First-principles data

Formula & Symmetry & Case & expt. & Functional & Remark & Result \\
\hline
RbNdHgTe3 & Cmcm & - & - & r2SCAN+rVV10 shifted to the HSE06 gap & - & long-wavelength index of refraction 2.73; electronic dielectric constant 7.46; real refractive index (589 nm) 3.24; optical birefringence (λ → ∞) 0.197; Δn(589 nm) 0.392; direct optical absorption onset E$_{onset}$ at 1 μm⁻¹ 1.84 eV \\
At$_6$SbY & C2 & Sb-121 Moessbauer spectrometry & - & r2SCAN+rVV10 & - & Sb Mössbauer isomer shift with respect to InSb -7.69 mm/s; signed quadrupole coupling constant (QCC) of Sb 0.66 mm/s; EFG V$_{zz}$ (Sb) -1.50 ×10²¹ V/m²; η$_Q$(Sb) 0.33 \\
SrLa2Rh4As4 & Pmmm & - & - & r2SCAN meta-GGA & - & modulus of rigidity (G) 47.4 GPa; modulus of elasticity in tension 123 GPa; Poisson ratio 0.30; ρ 7.93 g/cm^3; K 101 GPa; universal elastic anisotropy (A$_U$) 0.21 \\
Br$_6$HgPu & C2/m & - & - & r2SCAN+rVV10 & - & conduction-band effective mass 5.90 m₀ \\
CuScZn$_3$ & P2$_1$/m & - & - & r2SCAN meta-GGA & - & 400–700 nm absorption cross section per volume of a sphere in water in the small-particle limit 19 μm²/μm³; 700–1350 nm absorption cross section per volume of a sphere in water in the small-particle limit 4.8 μm²/μm³ \\
CsCuF$_5$Ni & Imma & - & - & HSE06 hybrid DFT & - & calculated lowest direct bandgap 4.23 eV \\
Au$_2$Ca$_2$Ga$_3$ & C2/m & - & - & r2SCAN meta-GGA & - & real permittivity ε′ at 633 nm -12; absorptive part ε$_2$ of the complex permittivity for 633 nm light 18 \\
La4PtAg2In & R-3m & - & - & r2SCAN meta-GGA & - & stiffness coefficient c$_{11}$ 74.3 GPa; stiffness coefficient c$_{12}$ 61.5 GPa; stiffness coefficient c$_{13}$ 46.1 GPa; stiffness coefficient c$_{33}$ 104 GPa; stiffness coefficient c$_{44}$ 19.0 GPa; stiffness coefficient c$_{14}$ 0.7 GPa \\
C$_{20}$H$_8$F$_{10}$O$_4$ & P-1 & - & - & r2SCAN+rVV10 & - & ΔE$_f$ -0.6 eV per atom \\
MgScZnZr & F-43m & - & - & r2SCAN meta-GGA & - & DOS at E$_F$ 0.57 per eV per atom \\
Y3AlTiS7 & P63 & - & - & r2SCAN meta-GGA & - & atomic volume 21 A^3/atom \\
NbS$_2$ & P6$_3$mc & - & - & r2SCAN+rVV10 & - & Drude plasma energy ħΩ_p 1.74 eV; rms band velocity at the Fermi level 2.07 ×10⁵ m/s; interconnect figure of merit ρλ 44.7 ×10⁻¹⁶ Ω m²; ω$_p$,min 1.26 eV; ħω_p (max) 1.94 eV; best-axis ρλ 34.7 ×10⁻¹⁶ Ω m² \\
ScPdZn & I4mm & - & - & r2SCAN meta-GGA & - & average atomic basin volume of scandium from Bader analysis 10.8 Å^3; average atomic basin volume of palladium from Bader analysis 22.0 Å^3; average atomic basin volume of zinc from Bader analysis 16.9 Å^3 \\
Ti3In & Pm-3m & - & - & r2SCAN meta-GGA & - & reflectance at a wavelength of 450 nm 50 %; reflectance at a wavelength of 550 nm 55 %; reflectance at a wavelength of 633 nm 63 %; reflectance at a wavelength of 650 nm 63 % \\
Fe2Rh & Cmmm & - & - & r2SCAN meta-GGA & - & shortest Fe–Fe distance 2.50 Å; NN Fe–Rh separation 2.56 Å \\
KCaCd2F8 & Pmmm & - & - & HSE06 hybrid DFT & - & calculated energy gap 2.5 eV \\
IrSe$_5$Y$_6$ & C2/m & - & - & r2SCAN meta-GGA & - & wavelength of the dip in reflectivity 510 nm; dip reflectance 22 % \\
Br$_6$KNa$_3$Rb$_2$ & C2/m & - & - & r2SCAN+rVV10 shifted to the HSE06 gap & - & direct optical absorption onset E$_{onset}$ at 1 μm⁻¹ 5.43 eV; calculated absorption onset energy minus bandgap 0.02 eV; direct optical absorption onset E$_{onset}$ at 10 μm⁻¹ 6.20 eV; α$_{dir}$(589 nm) 0.00 per μm; limiting efficiency of a 0.5-micrometre-thick solar cell based on the direct absorption spectrum 0.0 % \\
NaNdO$_2$ & I4$_1$/amd & - & - & HSE06 hybrid DFT & 4f levels left out & calculated energy gap 4.9 eV \\
LaMg12 & I4/mmm & - & - & r2SCAN meta-GGA & - & resistivity × MFP, worst axis 29.1 ×10⁻¹⁶ Ω m² \\
La2YScBi4 & P2/m & - & - & r2SCAN+rVV10 & - & N_5d(E$_F$) of La in states/(eV·La atom) 0.14; N_4f(E$_F$) of La in states/(eV·La atom) 0.032; N_4d(E$_F$) of Y in states/(eV·Y atom) 0.11; N_3d(E$_F$) of Sc in states/(eV·Sc atom) 0.12; N_6s(E$_F$) of Bi in states/(eV·Bi atom) 0.00; N_6p(E$_F$) of Bi in states/(eV·Bi atom) 0.079 \\
LaRh3Sn2 & P6mm & - & - & r2SCAN meta-GGA & - & atomic volume 20 A^3/atom \\
Mg3NbCo8 & P3m1 & - & - & r2SCAN meta-GGA & - & magnetization M 1.0 μ_B/atom \\
La2MnAu3Ge4 & P-4m2 & - & - & r2SCAN meta-GGA & - & magnetization 0.24 T; spin polarization at the Fermi level 11 % \\
C$_{12}$H$_8$N$_4$O$_{14}$Pr$_2$ & C2/c & - & - & r2SCAN+rVV10 shifted to the HSE06 gap & - & long-wavelength index of refraction 1.70; electronic dielectric constant 2.88; real refractive index (589 nm) 1.73; optical birefringence (λ → ∞) 0.220; Δn(589 nm) 0.243; Abbe number V$_d$ 28 \\
CrMgO$_5$P & C2/c & - & - & r2SCAN+U shifted to the HSE06 gap & - & index of refraction for 589 nm light polarized perpendicular to the bc-plane 1.71; refractive index for 589 nm light polarised parallel to the b-axis 1.75; RI at 589 nm (along c) 1.86 \\
Sr2La2CoW2O12 & R-3m & - & - & r2SCAN+U & - & ΔE$_f$ -2.9 eV per atom \\
BeKTe$_3$Y & Cmcm & - & - & r2SCAN+rVV10 & - & energy above hull (E$_{hull}$) 55 meV atom⁻¹; cohesive energy (E$_{coh}$) 3.99 eV per atom; ρ 4.57 g/cm^3; formation enthalpy with spin-orbit coupling -1.200 eV per atom \\
RhZnZr$_6$ & R-3 & - & - & r2SCAN meta-GGA & - & average net Bader charge per Zr atom 0.63 e; average net Bader charge per Rh atom -2.38 e; average net Bader charge per Zn atom -1.38 e \\
BaGa(BO3)F2 & P63/m & - & - & r2SCAN+SOC & - & spin splitting of the valence band 0.00 meV; linear-in-k valence-band spin-splitting parameter 0.00 eV Å; spin splitting of the conduction band 0.00 meV; SOC-induced spin-splitting parameter α (conduction band) 0.00 eV Å \\
CaCl$_6$NaTl & P-31c & - & - & r2SCAN+rVV10 & - & average atomic basin volume of sodium from Bader analysis 9.6 Å^3; average atomic basin volume of thallium from Bader analysis 17.5 Å^3; average atomic basin volume of calcium from Bader analysis 13.0 Å^3; average atomic basin volume of chlorine from Bader analysis 33.1 Å^3 \\
Ca$_2$InN & R-3m & - & Ca2InN (Cmcm): volume = 22.16 Å³/atom (diffraction) & r2SCAN meta-GGA & - & atomic volume 23 A^3/atom \\